Calculated properties

According to r2SCAN, orthorhombic K7GaAs2 (space group Immm) has a G-modulus of 3 GPa and a Young modulus of 7 GPa.
According to r2SCAN, hexagonal Li2O2 (space group P-62m) has a calculated electronic band gap of 2.6 eV. In experiments on Li2O2 (P63/mmc), the optical gap is 3.0 eV (powder, 295 K, UV/Vis diffuse reflectance).
At the r2SCAN level, half-Heusler LaPdBi shows a V/N of 28 Å3/atom.
According to r2SCAN, monoclinic Gd2Si2O7 (space group C2/m) has a V/N of 13 Å3/atom. In the lab, Gd2Si2O7 (P-1) shows a volume of 12.29 Å³/atom (diffraction).
At the r2SCAN with the gap of HSE06, with independent particles level, monoclinic Cu2SiTe3 (space group Cc) shows a thin-film extinction coefficient (k) at λ = 248 nm of 1.89 and an index of refraction of the film at 248 nm of 2.55.
At the r2SCAN level, tetragonal NaY3Se4 (space group I4/mmm) shows a calculated electronic band gap of 0.0 eV.
According to r2SCAN+rVV10, trigonal AgCuZnAlSe4 (space group P3m1) has a calculated electronic band gap of 0.0 eV.
According to r2SCAN+rVV10, a (100)-oriented surface of orthorhombic GeTe (space group Pnma) has a surface energy of 0.2 J/m^2.
According to HSEsol, hexagonal NaCuSnGeTe3 (space group P63mc) has a heat of formation of -0.3 eV atom⁻¹.
At the r2SCAN+DMFT at 600 K level, orthorhombic Mg2MnCu3Sb3 (space group Imm2) (double counting: following, bands: r2scan, kelvin: 600) (remark: with mostly assumed scattering) shows a paramagnetic PF (DMFT, 600 K) of 0.1 μW/(cm K²) and an electronic contribution to the thermal conductivity of the paramagnetic phase at 600 K (DMFT) of 1.5 W/(m·K).
According to r2SCAN, Mg2MnTi3O8 (space group P213) has a B_0 of 169 GPa.
At the r2SCAN+rVV10 level, monoclinic Se2S (space group C2) (temperature: 300) shows a largest principal value of the r2SCAN BTE lattice thermal conductivity tensor at 300 K of 3.81 W/(m·K), a κ_L (avg., isotopically pure, 300 K, r2SCAN-BTE) of 1.79 W/(m·K), a τ_4ph⁻¹/τ_tot⁻¹ for heat-carrying modes (r2SCAN-BTE, T = 300 K) of 13.0 %, a r2SCAN BTE mean free path Λ_50 at 50% thermal conductivity accumulation at 300 K of 10.6 nm, a lattice thermal conductivity along the a axis at 300 K from the Boltzmann transport equation with r2SCAN of 0.88 W/(m·K) and a lattice contribution to the thermal conductivity along b at 300 K (Boltzmann transport, r2SCAN meta-GGA) of 0.63 W/(m·K).
According to r2SCAN, monoclinic Cd3Ga2As2Se2S (space group Cm) has a G-modulus of 25 GPa and a Young modulus of 66 GPa.
At the PBE0 level, pseudowollastonite (CaSiO3) (space group C2/c) shows a heat of formation of -3.1 eV atom⁻¹. Experimentally, CaSiO3 (pseudowollastonite (α)) has a formation enthalpy of -377.4 kcal/mol (298 K).
At the isotropic Eliashberg theory in PBEsol level, orthorhombic LiPd3H4 (space group Pbam) shows a superconducting transition temperature from isotropic Eliashberg theory of 11.3 K.
According to r2SCAN, the (0001) surface of BiMgO3 (space group R3) has a surface energy of 0.6 J/m^2.
At the r2SCAN with the gap of HSE06, with independent particles level, trigonal SrMgZnN2 (space group P-3m1) shows a thin-film extinction coefficient (k) at λ = 193 nm of 1.17 and an index of refraction of the film at 193 nm of 2.24.
At the r2SCAN level, trigonal Ni2Ga3 (space group P-3m1) shows a V/N of 14 Å3/atom. When it is measured, the volume is 13.89 Å³/atom (diffraction).
At the r2SCAN+U level, Na3MgFe2(PO4)3 (space group C2/c) shows a V/N of 11 Å3/atom.
At the ensemble Monte Carlo (on r2SCAN's valleys corrected by HSE06) level, orthorhombic Mg2SnO4 (space group Cmmm) shows an average electron velocity over the first 50 nm at 100 kV/cm of 1.00 10⁷ cm/s and an electron v_d (100 kV/cm) of 1.06 10⁷ cm/s.
At the PBEsol level, cubic Sc3AlO (space group Pm-3m) shows a net magnetic moment μ of 0.0 μ_B/atom.
At the r2SCAN level, trigonal NbBSe (space group P-3m1) (spin-orbit: if heavy) shows a r2SCAN electron-phonon resistivity at 300 K in the lowest-resistivity direction, including any SOC correction of 32.73 μΩ cm, a resistivity along the most resistive direction divided by that along the least resistive (r²SCAN, any spin-orbit correction included) of 45.54, a Ziman resistivity ρ_e-ph at T = 77 K of 4.47 μΩ cm, a temperature coefficient of the phonon-limited resistivity at 300 K (r2SCAN, with any spin-orbit correction) of 0.422 % per K, a r2SCAN Drude scattering time τ of electrons at 300 K, including any SOC correction of 14.3 fs and a bare plasma frequency from the r2SCAN functional, after any correction for spin-orbit effects of 2.66 eV.
At the r2SCAN level, rhombohedral Li6TaTe3SeI3 (space group R3) shows a heat of formation of -1.1 eV atom⁻¹.
At the r2SCAN level, tetragonal Cu2AlBSe4 (space group I-4) shows a G-modulus of 40 GPa and a Young modulus of 104 GPa.
According to r2SCAN, tetragonal Pt2SeS (space group P-4m2) has a heat of formation of -0.4 eV atom⁻¹.
At the r2SCAN level, NZP-type CaTi4(PO4)6 shows a crystallographic density D_x of 2.96 g/cc, a decomposition energy (negative if stable) of -20 meV/atom and a cohesive energy (E_coh) of 5.97 eV atom⁻¹.
According to r2SCAN, trigonal MoTc6C (space group P3m1) has a crystallographic density D_x of 10.81 g/cc, a decomposition energy (negative if stable) of 68 meV/atom, a cohesive energy (E_coh) of 6.32 eV atom⁻¹ and a N(E_F) of 0.81 per eV per atom.
According to r2SCAN, triclinic K2Ba4Sn7Sb2O24 (space group P-1) has a heat of formation of -2.1 eV atom⁻¹.
According to r2SCAN+rVV10, orthorhombic Ca2AgBiTe4 (space group Cmmm) has a V/N of 31 Å3/atom.
At the r2SCAN level, tetragonal BaLa2ZnS5 (space group I4/mcm) shows a heat of formation of -2.2 eV atom⁻¹.
At the HSE06 level, monoclinic NaVO3 (space group Cc) shows a calculated direct gap E_g^dir of 3.13 eV. Measurements on NaVO3 (C2/c) find a band gap of 3.1 eV (powder, 295 K, diffuse reflectance).
According to r2SCAN+rVV10, the (10-12) surface of Ca2PtInGaAs3 (space group P3m1) has a surface energy of 1.0 J/m^2.